| formula | space group | system | functional | remark | computed lowest direct bandgap [eV] | measured |
|---|---|---|---|---|---|---|
| rhombohedral H2ZrTeO6 | R-3 | - | GW (G0W0 from PBEsol) | - | 5.091 | - |
| monoclinic yttrium scandium indium nitride (YSc2In3N6) | C2 | - | HSE06 hybrid DFT | - | 2.831 | - |
| trigonal ordered InTe0.5Se0.25S0.25 | P3m1 | - | DFT-LDA | doubtful: the gap is so narrow that the bands may be crossed or inverted | 0.129 | - |
| hexagonal Al4N3P | P-6m2 | - | HSE06@PBE | - | 2.259 | - |
| orthorhombic AlBN2 | Pmm2 | - | rev-vdW-DF2 | - | 2.396 | - |
| tin lead oxide (Sn3PbO4) | - | nanosheet, uniaxial strain ε_yy = -1.6%, y in-plane and ⊥ shortest lattice vector | GGA-PBEsol | - | 2.850 | - |
| NaCl-type CsBr | - | (001) biaxial strain, ε = -3% | r2SCAN meta-GGA | - | 4.990 | unstrained CsBr (CsCl type, Pm-3m): band gap 7.3 eV (mostly low-temperature values) |
| rhombohedral Sr2NCl | R-3m | - | PBE+D3(BJ) | - | 1.858 | - |
| trigonal TiSn3S4Se4 | P3m1 | (0001) biaxial strain, ε = -0.75% | GGA-PBE | doubtful: the gap is so narrow that the bands may be crossed or inverted | 0.284 | - |
| orthorhombic ordered AlTa0.5Nb0.5O4 | Pnc2 | - | HSE06@PBE | - | 5.022 | - |
| rhombohedral scandium indium oxide (ScInO3) | R3c | (10-10) biaxial strain, ε = +0.5% | HSEsol | - | 4.302 | - |
| antiperovskite Na3OI | - | (001) biaxial strain, ε = +1.2% | RPBE | - | 1.854 | - |
| cubic HfO2 | Fm-3m | P = 3 GPa | HSE06 hybrid DFT | - | 5.445 | HfO2 (phase not stated) at ambient pressure: smallest direct gap 5.9 eV |
| monoclinic hafnium platinum sulfide (HfPtS4) | P2/m | (100) biaxial strain, ε = +1.5% | PBE+D3(BJ) | - | 0.933 | - |
| anatase (TiO2) | - | applied [100]–[001] shear of +3% | GW (G0W0 from PBE) | - | 3.955 | unstrained TiO2 (anatase, I41/amd): smallest direct gap 3.98 eV (experiment quoted from earlier work) |
| alpha-PbSnF4 | P4/nmm | - | HSE06@PBE | - | 4.245 | PbSnF4 (fluorite, Fm-3m): band gap 3.5 eV (quenched to room temperature) |
| diamond cubic Si | Fd-3m | at 3 GPa | HSE06 hybrid DFT | - | 3.358 | Si (diamond, Fd-3m) at ambient pressure: smallest direct gap 3.4 eV (approximate) |
| trigonal ordered Cd0.5Zn0.5S | P3m1 | - | TPSS | - | 1.645 | - |
| monoclinic Al2AsN | Cm | - | PBE0@PBE | - | 3.187 | - |
| tetragonal cesium silicide (CsSi) | I41/acd | (100) biaxial strain, ε = +2.25% | HSE06@PBE | - | 1.681 | - |
| orthorhombic InAl2PAs2 | Imm2 | - | LDA+SOC | - | 1.075 | - |
| Li2SrSnS4 | I-42m | at 2 GPa | GW (G0W0 from PBEsol) | - | 3.921 | Li2SrSnS4 (I-42m) at ambient pressure: band gap 3.1 eV (powder, optical absorption edge) |
| orthorhombic calcium lead zirconium oxide (CaPbZr2O6) | Pmm2 | - | HSE06@PBE | - | 4.685 | - |
| WMoS2Se2 | P3m1 | +1% biaxial strain in the (0001) plane | PBE+D3(BJ) | - | 1.338 | WMoS2Se2 (alloy, P63/mmc): optical gap 1.74 eV (nanostructure, UV-Vis absorbance) |
| anti-CdCl2-type Cs2O | R-3m | +2.4% biaxial strain in (0001), no Poisson relaxation | DFT-LDA | - | 1.497 | unstrained Cs2O (R-3m): smallest direct gap 2.2 eV (powder, 4.2 K, optical absorption) |
| Sb4S3Se3 | Pm | +1% uniaxial strain along [010], other dimensions held | PBE+D3(BJ) | - | 0.884 | Sb4S3Se3 (alloy, Pnma): band gap 1.33 eV (nanostructure, optical absorption) |
| cubic magnesium zirconium nitride (Mg4ZrN4) | P-43m | - | GW (G0W0 from PBE) | - | 3.688 | - |
| β-Si3N4 | P63/m | applied [11-20]–[1-100] shear of +3% | PBE+D3 | - | 4.514 | unstrained Si3N4 (c (cubic), Fd-3m): band gap 4.8 eV |
| MgHgSe2 | P3m1 | - | HSE06 hybrid DFT | - | 1.188 | - |
| rhombohedral scandium aluminum nitride (ScAl5N6) | R3 | - | GGA-PBEsol | - | 4.031 | - |
| monoclinic ordered In0.4Ga0.2Al0.4P | Cm | - | HSE06@PBE | - | 2.243 | - |
| rhombohedral WSTe | R3m | - | PBE+D3(BJ) | - | 1.426 | - |